Calculated properties

| crystal | space group | case | observed | functional | volume [Å³/atom] |
|---|---|---|---|---|---|
| cadmium mercury zinc selenide (CdHgZnSe3) | Cm | - | - | PBE | 28 |
| titanium molybdenum nitride (Ti2MoN3) | P-3m1 | under 3 GPa | - | WC | 9 |
| hafnium zirconium niobium nitride (HfZrNbN3) | I4mm | - | - | MACE-MPA-0 (machine-learned potential) | 12 |
| NaInCl4 | R-3m | at 4.5 GPa | - | PET-MAD-S 1.6 (machine-learned potential) | 22 |
| TiNbCu3 intermetallic | I4mm | - | - | PET-OMat-S (machine-learned potential) | 14 |
| ordered Ga0.75In0.25N | Cm | - | - | PET-OMAD-S (machine-learned potential) | 12 |
| 4H-SiC | - | initial symmetry P63mc | SiC (24-layer polytype, R3m): volume = 10.37 Å³/atom (diffraction) | EDIP (force field) | 10 |
| Ti2Ga3 intermetallic | P4/m | - | volume = 15.84 Å³/atom (diffraction) | PET-OMat-S (machine-learned potential) | 16 |
| Cd3STe2 | Cm | under 1 GPa | - | PET-MAD-S 1.6+D3(BJ) (machine-learned potential) | 30 |
| RuRhCo2 intermetallic | P3m1 | (0001)-plane biaxial strain: -0.75% | - | PET-OMat-S (machine-learned potential) | 12 |
| potassium thallium chloride (KTlCl2) | P-3m1 | - | - | RPBE | 37 |
| ordered Sc0.5In0.5N | C2/m | (001)-plane biaxial strain: +0.75% | - | LDA | 12 |
| CoAuSn8 intermetallic | C222 | uniaxially strained by -2% along [100] | - | SevenNet-0 (machine-learned potential) | 25 |
| HfNiSi | F-43m | -0.75% biaxial strain in the (001) plane | - | PET-OMat-S (machine-learned potential) | 16 |
| yttrium scandium nitride (Y2Sc5N7) | R-3m | - | - | LDA | 12 |
| lithium tantalum oxide (Li3TaO4) | Pmn2_1 | - | Li3TaO4 (C2/c): volume = 9.39 Å³/atom (diffraction) | PBEsol | 11 |